compound, space group, case, functional, remark, result, experimental value
Hg4BeSe5, No. 82, under biaxial strain of -1% in the (001) plane, PET-OMAD-S (machine-learned potential), -, strain-induced change in total energy 0.765 meV/atom; average of the two in-plane principal stresses (tension taken as positive) -0.488 GPa, -
SnGa2Te, No. 122, -, PET-OMat-S (machine-learned potential), -, E_f -0.2 eV atom⁻¹, -
Ir2VTaO8, No. 71, under biaxial strain of +1% in the (001) plane, HSE06, -, net magnetization 0.0 μ_B/atom, -
PtMoTi2, No. 225, -, HSE06, -, N(E) within ~0.2 eV of E_F 0.198 states/eV per atom; average Fermi velocity 4.167 10⁵ m/s, -
InAlLa2Mg4O2, No. 139, -, MACE-MPA-0 (machine-learned potential), -, E_f -1.2 eV atom⁻¹, -
rhombohedral lanthanum orthochromite, -, -, PBEsol, not the ground state, volume per atom 11 Å³/atom, volume 11.79 Å³/atom (diffraction)
CdAs2, I4122, +1.6% uniaxial strain along [001], LDA, without LO-TO splitting, highest optical phonon frequency at Γ 256 cm⁻¹, -
AuPtLaZn, No. 160, fixed MgLaPtAu cell, HSE12s, -, calculated E_gap 0.0 eV, -
BaSr2TiSn2O9, P3m1, -, HSE06, doubtful: the cell and its end members may not have kept one structure, mixing energy relative to Ba3TiSn2O9 and Sr3TiSn2O9 in the P-3m1 structure 2.353 meV/atom, -
Cu2Mg2Ba, No. 69, -, r²SCAN, -, cell parameter a 6.239 Å; unit cell dimension b 6.245 Å; c-axis lattice parameter 12.11 Å; crystallographic density D_x 4.406 g cm⁻³; average distance from each atom to its closest neighbor 2.842 Å; avg. distance from Ba to its 16 NNs 3.565 Å, -
AgBi2PO6, P2/m, -, r²SCAN, -, volume per atom 14 Å³/atom, -
Pb2Ge3C, Imm2, -, MS-PBEl, -, E_f 0.5 eV atom⁻¹, -
potassium diiodoaurate(I), No. 12, -, HSE06, -, calculated E_gap 4.2 eV, -
AuMgCsTe2, No. 67, -, AM05, -, electron effective mass m* 0.39 m_e, -
Cu2CdSiSSe3, Cm, "+1.6% uniaxial strain along [100], other dimensions held", PBE0, without LO-TO splitting, highest optical phonon frequency at Γ 470 cm⁻¹, -
ZnHgSeTe, P3m1, +1.5% biaxial strain in the (001) plane, r²SCAN, -, strain-induced change in total energy 3.369 meV/atom; average of the two in-plane principal stresses (tension taken as positive) 1.232 GPa, -
ZnHf, No. 123, -, r²SCAN+SOC, -, volume per atom 18 Å³/atom, -
Ga2In3N4As, No. 160, uniaxial strain ∥ [0001]: +1.5%, PET-OMAD-S (machine-learned potential), without LO-TO splitting, highest optical phonon frequency at Γ 638 cm⁻¹, -
LT-PtTiGe, -, uniaxial strain ∥ [110]: -0.75%, B1WC, -, calculated E_g^dir 2.681 eV, -
Al6PAs5, No. 115, pressurized to 2 GPa, r²SCAN, -, volume per atom 22 Å³/atom, -
LuBr2Cl, No. 1, -, optB88-vdW, without LO-TO splitting, highest optical phonon frequency at Γ 250 cm⁻¹, -
CuAgF6, No. 148, -, HISS, -, elastic stiffness constant C33 97.67 GPa; elastic stiffness constant C44 56.85 GPa; maximum spin magnetic moment on a single atom 1.328 Bohr magnetons; ν (Hill average) 0.093; polycrystalline P-wave velocity 4.084 km s⁻¹; shear sound speed (polycrystalline) 2.736 km s⁻¹, -
Sr4TiSnO8, C2/m, -, LDA+U, -, incompressibility 141 GPa, -
Sr3Na3AsSb2, No. 189, pressurized to 4.5 GPa, r²SCAN+SOC, -, calculated E_gap 1.4 eV, -